Calculated properties

| Compound | Symmetry | System | observed | Functional | Remark | Result |
|---|---|---|---|---|---|---|
| Ge$_3$C | P3m1, No. 156 | - | - | PBEsol | - | volume 17.0 Å³ per atom |
| ScZrRhCu | F$\bar{4}$3m, No. 216 | 3 GPa | - | PET-OMAD-S (machine-learned potential) | - | volume 16.4 Å³ per atom |
| C15 TiCr$_2$ | - | under +1.12% shear between [001] and [110] | - | HSE06 | - | lowest optical phonon at the zone centre (negative if imaginary) 242.1 cm⁻¹ |
| Cs2OsO2F4 | C2/m | - | - | r2SCAN | - | lattice constant a 10.68 Å; lattice constant b 6.365 Å; lattice constant c 4.986 Å; density 5.530 g/cm³; mean distance to the nearest neighbour 2.158 Å; β of the conventional cell 90.44 ° |
| AgTaO3 | C2/m | - | AgTaO3 (R3c): volume = 12.10 Å³/atom (diffraction) | r2SCAN | - | volume 14.3 Å³ per atom |
| WPd$_3$ | I4/mmm, No. 139 | -1% axial strain in the [110] direction | - | r2SCAN | without LO-TO splitting | highest zone-center phonon 239 cm⁻¹ |
| Hg$_2$Zn$_3$S$_2$Te$_3$ | Imm2, No. 44 | -2% axial strain in the [100] direction | - | Stillinger-Weber (force field) | without LO-TO splitting | highest zone-center phonon 421 cm⁻¹ |
| Nb$_2$CuC | R$\bar{3}$m, No. 166 | - | - | PBEsol | - | bulk modulus 189 GPa |
| RuRh$_3$Al$_4$ | Pmmm, No. 47 | - | - | SevenNet-l3i5 (machine-learned potential) | - | bulk modulus 205 GPa |
| CaB$_2$Se$_4$ | Cccm, No. 66 | - | - | HISS+SOC | - | theoretical band gap 2.69 eV |
| Ta3NbAsP3 | Cm | - | - | PET-OMAD-S (machine-learned potential) | - | formation energy -0.94 eV per atom |
| IrPdCuAl | F-43m | -0.5% uniaxial strain along [110] | - | r2SCAN | without LO-TO splitting | highest zone-center phonon 300 cm⁻¹ |
| Ca$_4$TiSiO$_8$ | Cmmm, No. 65 | - | - | TASK | - | theoretical band gap 3.69 eV |
| HfRuIrAl | F$\bar{4}$3m, No. 216 | - | - | r2SCAN | - | Poisson's ratio (Hill average) 0.263; longitudinal speed of sound in a polycrystal 5.486 km/s; transverse speed of sound in a polycrystal 3.111 km/s; elastic Debye temperature 415.8 K |
| Zr$_3$NiCu$_2$Al$_3$ | P$\bar{6}$2m, No. 189 | - | - | MACE-MPA-0 (machine-learned potential) | - | elastic constant C44 80.72 GPa; Poisson's ratio (Hill average) 0.296; longitudinal speed of sound in a polycrystal 5.673 km/s; transverse speed of sound in a polycrystal 3.051 km/s; elastic Debye temperature 399.0 K |
| Lu$_2$AsBi | R$\bar{3}$m, No. 166 | at the lattice parameters of La$_2$AsBi | - | r2SCAN | without LO-TO splitting | highest zone-center phonon 114 cm⁻¹ |